Calculated properties

Ge4SiC [P3m1]
functional: r2SCAN meta-GGA
lattice parameter a: 3.723 angstrom
lattice parameter c: 9.256 angstrom
density: 4.942 g/cm3
mean nearest-neighbour (NN) spacing: 2.215 angstrom
shortest Si–neighbor distance in the first coordination shell: 2.213 angstrom
longest Si bond length in the first coordination shell: 2.381 angstrom

Sc6O [P-31m], -1.2% biaxial strain in the (0001) plane
functional: r2SCAN meta-GGA
lattice parameter a: 5.643 angstrom
lattice parameter c: 5.261 angstrom
density: 3.270 g/cm3
mean nearest-neighbour (NN) spacing: 2.240 angstrom
shortest O–neighbor distance in the first coordination shell: 2.240 angstrom
longest O bond length in the first coordination shell: 2.240 angstrom

Nb2AsP [Cm], +1.5% uniaxial strain along [001]
functional: r2SCAN meta-GGA
lattice parameter a: 12.07 angstrom
cell parameter along the b axis: 3.383 angstrom
lattice parameter c: 10.32 angstrom
density: 7.196 g/cm3
mean nearest-neighbour (NN) spacing: 2.567 angstrom
shortest As–neighbor distance in the first coordination shell: 2.596 angstrom

LuSe2 [Pmmn], +3% uniaxial strain along [100]
functional: GGA-PBEsol
lattice parameter a: 4.080 angstrom
cell parameter along the b axis: 3.915 angstrom
lattice parameter c: 8.041 angstrom
density: 8.609 g/cm3
mean strain normal to the load axis: -0.847 %

Sn2VTi5O2 [Amm2], at 6 GPa
functional: r2SCAN meta-GGA
lattice parameter a: 8.149 angstrom
cell parameter along the b axis: 3.094 angstrom
lattice parameter c: 11.23 angstrom
density: 6.567 g/cm3
mean nearest-neighbour (NN) spacing: 2.203 angstrom
shortest O–neighbor distance in the first coordination shell: 2.052 angstrom

AlGa3Se2S2 [P3m1], +1.2% uniaxial strain along [1-100]
functional: HSE06+D3
lattice parameter a: 3.696 angstrom
lattice parameter c: 16.19 angstrom
density: 4.003 g/cm3
mean nearest-neighbour (NN) spacing: 2.390 angstrom
shortest Al–neighbor distance in the first coordination shell: 2.333 angstrom
longest Al bond length in the first coordination shell: 2.497 angstrom

C8H6N2S6 [P21/c], at 0.5 GPa
functional: HSE06+D3
lattice parameter a: 4.117 angstrom
cell parameter along the b axis: 9.901 angstrom
lattice parameter c: 14.66 angstrom
density: 1.800 g/cm3
mean nearest-neighbour (NN) spacing: 1.347 angstrom
shortest C–neighbor distance in the first coordination shell: 1.086 angstrom
observed: C8H6N2S6 (P21/c): a = 4.046, b = 9.986, c = 14.858 Å (single crystal, 150 K, single-crystal X-ray diffraction, on the paper's own axes)

In5ScLu4 [P4/mmm]
functional: r2SCAN meta-GGA
lattice parameter a: 3.345 angstrom
lattice parameter c: 21.66 angstrom
density: 9.040 g/cm3
mean nearest-neighbour (NN) spacing: 3.196 angstrom